DFT results

Crystal  Space group  Theory  Calculated band gap [eV]  experiment
ε-GaSe  -  HSE06  1.85  band gap 2.01 eV (hexagonal layered, 300 K, photoluminescence)
Br$_{2}$O  Pna2$_{1}$, orthorhombic  HSE06  2.65  -